DFT results

compound	space group	system	method	result	experimental value
tetragonal BaAg$_2$Sn$_2$	I4/mmm	-	r²SCAN	mass per unit volume 7.25 g/cc; atomisation energy per atom 3.29 eV per atom; electronic density of states at the Fermi level N(E$_F$) 0.35 per eV per atom	density = 7.47 g/cm³ (ThCr2Si2 type, X-ray density, X-ray diffraction)
orthorhombic BaFe$_4$O$_5$	Immm	-	r2SCAN+U	volume 12.2 Å³/atom	-
tetragonal CsMn$_2$NS	I4mm	-	r2SCAN+rVV10	volume 19.9 Å³/atom	-
cubic Ba$_2$ReTcO$_6$	Fm-3m	-	r²SCAN	mass per unit volume 8.27 g/cc; decomposition energy (negative if stable) 14 meV/atom; atomisation energy per atom 5.86 eV per atom	-
orthorhombic AgAlO$_2$	Pna2$_1$	-	TASK	calculated direct–fundamental bandgap difference (TASK) 0.21 eV	-
orthorhombic AuAsTe	P2$_1$2$_1$2$_1$	compare: mixture	PBEsol against the same mixture	ΔE vs. competing-phase mixture (PBEsol) 34 meV/atom	-
monoclinic Mn$_5$O$_8$	C2/m	element: Mn	PBEsol+U+V (U and V by linear response)	largest atomic magnetic moment from PBEsol+U+V 4.16 μB	-
tetragonal Mn$_2$FePd$_6$Zn	I-4m2	-	r²SCAN	maximum atomic magnetic moment μ$_{max}$ 4.06 μB; magnetic polarization J 0.00 T; modulus of the electron spin polarization P(E$_F$) 0.0 %; energy by which FM order is favored over the best competing order -122 meV per magnetic atom	-
triclinic NSF	P1	-	r2SCAN+rVV10	net magnetization 0.00 μB/atom	-
orthorhombic CoMnF$_4$	Cmmm	transition: Curie	PBE force theorem	θ$_{CW}$ (magnetic force theorem) -345 K; magnon bandwidth W (force theorem) 75 meV; D$_{sw}$ (magnetic force theorem) 367 meV Å²	-
Li5Mn3F12	P1	-	r2SCAN+U	maximum atomic magnetic moment μ$_{max}$ 4.21 μB; magnetic polarization J 0.22 T; energy by which FM order is favored over the best competing order -15 meV per magnetic atom	-
WReB2	I41md	-	r²SCAN	bulk modulus B$_0$ 368 GPa	-
LiOH	P4/nmm	-	r2SCAN+D4	net magnetization 0.00 μB/atom	-
hexagonal RbHg	P6$_3$/mmc	-	r²SCAN	mass per unit volume 5.07 g/cc; decomposition energy (negative if stable) 47 meV/atom; atomisation energy per atom 0.81 eV per atom; electronic density of states at the Fermi level N(E$_F$) 0.60 per eV per atom	-
hexagonal MgAuAs	P6$_3$mc	-	r²SCAN	volume 19.5 Å³/atom	-
monoclinic Na$_2$CrCl$_4$	P2$_1$/c	-	r2SCAN+U	mass per unit volume 2.52 g/cc; decomposition energy (negative if stable) 4 meV/atom	-
CsRbTe	Pnma	-	r²SCAN	mass per unit volume 3.79 g/cc; atomisation energy per atom 2.42 eV per atom	-
YbZrOs4	P-3m1	-	r²SCAN	bulk modulus B$_0$ 248 GPa	-
tetragonal MnZn	I4$_1$22	-	r²SCAN	net magnetization 0.00 μB/atom	-
trigonal MnSe	P-3m1	-	r2SCAN+rVV10	volume 24.2 Å³/atom	MnSe (P63mc): volume = 24.70 Å³/atom (diffraction)
β-BiI	-	gap: HSE06, wavelength: 589, thickness: 500	r2SCAN+D4	calculated E$_P$ at the smallest direct gap 1.13 eV	-
orthorhombic ThHfN$_3$	Pbam	-	PBEsol, at 300 K with vibrations	mean atomic volume at T = 300 K from the PBEsol functional with lattice vibrations 14.11 Å³/atom	-
SrEuSe2	P63mc	-	r2SCAN+U, with Eu²⁺ and U = 5 eV	position of the lowest unoccupied 4f level (r2SCAN+U) 9.8 eV; position of the highest occupied 4f level (r2SCAN+U) -0.5 eV	-
elpasolite Cs2NaBiF6	Fm-3m, #225	-	r²SCAN	mass per unit volume 5.29 g/cc; decomposition energy (negative if stable) -18 meV/atom; atomisation energy per atom 3.86 eV per atom	-
tetragonal perovskite PbVO$_3$	-	-	r2SCAN+rVV10	net magnetization 0.00 μB/atom	-
cubic NaBa$_3$N	Pm-3m	-	r²SCAN	mass per unit volume 3.90 g/cc; decomposition energy (negative if stable) 146 meV/atom; atomisation energy per atom 2.64 eV per atom; electronic density of states at the Fermi level N(E$_F$) 0.74 per eV per atom	-
trigonal SbTeI	P3m1	-	r²SCAN	heat of formation -0.27 eV per atom	SbTeI (C2/m): formation enthalpy = -55.9 kJ/mol (at 298 K, by electromotive force measurements)
monoclinic LiAl$_2$Br$_6$Cl	P2$_1$	-	r2SCAN+rVV10	heat of formation -1.39 eV per atom	-
orthorhombic BaNiGe	Pnma	-	r²SCAN	net magnetization 0.00 μB/atom	-
hexagonal Al$_2$SiCN$_2$	P6$_3$mc	-	r²SCAN	volume 10.4 Å³/atom	-
Cs6FeMo2O10	P1	-	r2SCAN+U	net magnetization 0.00 μB/atom	-
rhombohedral KMg$_4$As$_2$P	R-3m	-	r2SCAN+rVV10	heat of formation -0.78 eV per atom	-